- SbVO4 [I41md], neutral V vacancy, 24-atom cell: AK13 (remark: doubtful) calculated width of the largest electronic gap close to EF 0.311 eV
- Sn2SSe3 [P1, no. 1]: RS-DDH calculated width of the largest electronic gap close to EF 1.393 eV, calculated HOMO-LUMO gap 1.393 eV
- Ag2CO3 [P-6]: r2SCAN+D3(BJ) calculated width of the largest electronic gap close to EF 0.805 eV, calculated HOMO-LUMO gap 0.805 eV; vs measured: Ag2CO3 (monoclinic, P21/m): band gap 2.36 eV (powder, UV-vis diffuse reflectance)
- YPb2SbO6 [C2/m]: r2SCAN+rVV10 calculated width of the largest electronic gap close to EF 2.674 eV, calculated HOMO-LUMO gap 2.674 eV
- Zn8S3Se2Te3 [Pm, no. 6], neutral Te-site vacancy (site 3 of 3), 32-atom cell: DFT-PBEsol calculated width of the largest electronic gap close to EF 0.918 eV, calculated HOMO-LUMO gap 0.918 eV
- RaB2SnO6 [R-3], neutral Ra vacancy, 40-atom cell: r2SCAN+D3(BJ)-ATM calculated width of the largest electronic gap close to EF 4.284 eV
- Cs2PSe5 [P-1, no. 2]: DD-PBE0 calculated width of the largest electronic gap close to EF 2.932 eV, calculated HOMO-LUMO gap 2.932 eV
- Zn4SSe3 [Amm2], Al substituting for Zn (next to 4 Se), 1 in 16: DFT-HSE06 calculated width of the largest electronic gap close to EF 2.457 eV, calculated HOMO-LUMO gap 0.000 eV